First-principles data

Ti5Si3 (space group P63/mcm) / rVV10 / isotropic shear modulus: 92.8 GPa / isotropic Young's modulus: 228 GPa / isotropic Poisson's ratio: 0.228 / elastic constant C11: 280 GPa / elastic constant C12: 112 GPa / elastic constant C13: 53.1 GPa; vs experiment: shear modulus 96 GPa (single crystal, Hill average of elastic constants measured by resonance), Young's modulus 235 GPa (polycrystal, nanoindentation at 50 mN), Poisson's ratio 0.22 (hexagonal D88 (Mn5Si3 type), single crystal, derived from measured single-crystal elastic constants), C11 285 GPa (hexagonal Ti5Si3, 298 K), C12 106 GPa (single crystal, rectangular parallelepiped resonance), C13 53 GPa